Computed values

| Crystal | Space group | Functional | Result | measured |
|---|---|---|---|---|
| As2 Na2 O1 Ti2 | I4/mmm | rVV10 | magnetic moment 0.1 μB/atom | - |
| Cd3As2 | I41/acd | r2SCAN meta-GGA | formation energy -0.2 eV/atom | formation enthalpy = -42 kJ/mol (solution calorimetry in KBr-bromine) |
| antifluorite magnesium silicide | - | DFT (PBE) | lattice constant a 6.368 Å | a = 6.351 Å (β, cubic, precipitate phase in Al-Mg-Si alloys) |
| antifluorite rubidium monoxide | - | HSEsol | lattice constant a 6.648 Å | a = 6.71 Å (fluorite) |
| galena (lead(II) sulfide) | Fm-3m | r2SCAN meta-GGA | bulk modulus 58 GPa | bulk modulus = 52 GPa |
| alpha-Sb<sub>5</sub>O<sub>7</sub>I | - | rVV10 | computed band gap 2.4 eV | optical gap = 3.3 eV (2MC, single crystal, 298 K, optical absorption edge) |
| Ag2Mo2O7 | P-1 | PBE+D3 | electronic permittivity 6.09 | - |
| TmAu3 | Pmmn | r2SCAN meta-GGA | volume 19 Å³/atom | volume = 18.83 Å³/atom (diffraction) |